DFT results

Task: estimate the r²SCAN+D3(BJ) result for ordered InAs0.25P0.75 (space group Pm-3m, No. 221).
Answer: calculated band gap E_g 0.00 eV

Q: What does hybrid DFT (HSE06) give for ordered Mg0.25Hg0.75S (space group P-43m, No. 215)?
A: The calculated minimum direct energy gap is 1.357 eV.

Task: estimate the PBEsol+D3(BJ) result for AuLa2Sr (space group P4mm, No. 99).
Answer: volume per atom 29.8 Å3/atom

Q: What does N12 give for CoIr2Ni (space group C2/m, No. 12)?
A: The magnetic moment is 0.50 μ_B/atom.

Q: What does DFT-PBEsol give for Sn2GeSi5 (space group Pm)?
A: The θ_D from the mean sound velocity is 371.8 K.

Task: estimate the hybrid DFT (HSE06) result for BaRuRhP2 (space group I-4m2).
Answer: density of electronic states g(E) within roughly 0.2 eV on either side of the Fermi level 0.263 states/eV per atom, polycrystalline shear modulus in the Voigt-Reuss-Hill approximation 57.65 GPa, isotropic Young's modulus in the Voigt–Reuss–Hill (VRH) scheme 145.4 GPa, elastic stiffness coefficient c11 235.0 GPa, elastic stiffness coefficient c12 85.99 GPa and elastic stiffness coefficient c13 49.84 GPa

Task: estimate the M06-SX result for barium zincate (space group Cmcm, No. 63) (-1.5% (001) biaxial strain, out-of-plane dimension fixed).
Answer: calculated minimum direct energy gap 4.389 eV

Task: estimate the DFT (LDA) result for Zr2TiAl (space group Fm-3m).
Answer: magnetic moment 0.13 μ_B/atom

Task: estimate the r²SCAN+D3(BJ) result for Mg2HgPb (space group Fm-3m).
Answer: heat of formation -0.16 eV/atom

Task: estimate the PBEsol+DMFT result for Hf3NbAl2 (space group P-3m1).
Answer: largest persistent d-electron local moment in the paramagnet 0.202 μB, largest equal-time local magnetic moment of any d shell 1.697 μB and effective mass enhancement 1.057

Task: estimate the HLE16 result for Br4Cl2NaTeTl (space group C2, No. 5).
Answer: calculated band gap E_g 2.63 eV

Q: What does spline MEAM (force field) give for open-framework silicon (Si24) (-0.8% strain applied along the [010] axis)?
A: The volume per atom is 21.0 Å3/atom.
In experiments on unstrained Si (Fd-3m), the volume is 20.02 Å³/atom (298 K, diffraction).

Task: estimate the DFT (r2SCAN) result for MgZn5Se4Te2 (space group P3m1) (remark: without LO-TO splitting).
Answer: highest-frequency Γ mode without LO–TO splitting 293 cm-1

Q: What does DFT (r2SCAN) give for Be3Zn3S5Se (space group P3m1) (+1% biaxial strain in the (0001) plane) (remark: without LO-TO splitting)?
A: The highest-frequency Γ mode without LO–TO splitting is 626 cm-1.

Q: What does DFT-PBEsol give for B2CdGeO6 (space group R-3, No. 148)?
A: The bulk elastic modulus is 159 GPa.

Q: What does HISS give for Ir4Ni (space group R-3m)?
A: The volume per atom is 13.2 Å3/atom.

Q: What does TASK give for CGaMo2 MAX phase?
A: The calculated band gap E_g is 0.00 eV.
When CGaMo2 (P63/mmc) is measured, the band gap is 0 eV (MAX phase, a metal, no gap).

Task: estimate the PET-MAD-S 1.6 (machine-learned potential) result for AgGaTe3Zn (space group Cm, No. 8) (remark: without LO-TO splitting).
Answer: highest-frequency Γ mode without LO–TO splitting 206 cm-1

Q: What does optB86b-vdW give for AlC2O6Rb (space group R-3, No. 148)?
A: The heat of formation is -2.10 eV/atom.

Q: What does DFT (LDA) give for CuTaTiW (space group F-43m, No. 216)?
A: The volume per atom is 14.9 Å3/atom.

Task: estimate the GW (G0W0@HSE06) result for CaCu2SiTe4 (space group I-42m, No. 121) (remark: doubtful: the k-mesh, or the interpolation on it, may be too coarse).
Answer: calculated band gap E_g 1.84 eV

Task: estimate the PET-OMAD-S (machine-learned potential) result for AgCu4Pt (space group F-43m, No. 216) (remark: without LO-TO splitting).
Answer: highest-frequency Γ mode without LO–TO splitting 372 cm-1

Task: estimate the DFT-PBEsol result for Al4InN2P3 (space group R3m, No. 160).
Answer: elastic stiffness coefficient c33 230.0 GPa, elastic stiffness coefficient c44 37.56 GPa, ν_H 0.308, Vickers hardness H_V from an empirical formula 6.511 GPa, isotropic aggregate V_P 6.803 km/s and shear sound speed (polycrystalline) 3.582 km/s

Q: What does rVV10 give for rock-salt zinc sulphide (remark: without LO-TO splitting)?
A: The highest-frequency Γ mode without LO–TO splitting is 33 cm-1.
In experiments on ZnS (F-43m), the highest zone-centre phonon is 276.9 cm⁻¹ (inelastic neutron scattering at room temperature).

Q: What does DFT-PBEsol give for Ag2Al2MgSr (space group C2/m, No. 12)?
A: The density of electronic states g(E) within roughly 0.4 eV on either side of the Fermi level is 0.413 states/eV per atom and the maximum zone-centre vibrational frequency of the computational cell is 289.1 cm-1.

Task: estimate the DFT-PBEsol result for Cr3MoNb2 (space group R-3m, No. 166) ((0001) biaxial strain, ε = -0.5%) (remark: without LO-TO splitting).
Answer: highest-frequency Γ mode without LO–TO splitting 404 cm-1

Task: estimate the DFT (LDA) result for B2 CuPd (space group Pm-3m, No. 221) (12 GPa).
Answer: volume per atom 12.0 Å3/atom
When CuPd (Pm-3m) at ambient pressure is measured, the volume is 13.34 Å³/atom (diffraction).

Q: What does r²SCAN+rVV10+SOC give for KInS (space group P21/m)?
A: The volume per atom is 28.8 Å3/atom.

Task: estimate the PBE0 result for Mg2O3Zn (space group I4/mmm, No. 139) (+1.2% strain applied along the [110] axis).
Answer: calculated minimum direct energy gap 5.835 eV

Task: estimate the SOGGA result for GaIn3S3Se3 (space group R3, No. 146).
Answer: volume per atom 22.4 Å3/atom

Q: What does r²SCAN+D3(BJ) give for AgPd3 (space group I4/mmm, No. 139)?
A: The density of electronic states g(E) within roughly 0.2 eV on either side of the Fermi level is 1.269 states/eV per atom, the mean carrier speed at the Fermi energy is 2.575 10⁵ m/s, the direction-averaged ω_p is 4.966 eV, the ħω_p,ab is 5.372 eV, the ρ_0λ averaged over transport directions is 8.235 10⁻¹⁶ Ω m² and the ρ_0λ within the basal plane is 7.562 10⁻¹⁶ Ω m².

Q: What does DFT (r2SCAN) give for BeZn3STe3 (space group R3m) (remark: without LO-TO splitting)?
A: The highest-frequency Γ mode without LO–TO splitting is 424 cm-1.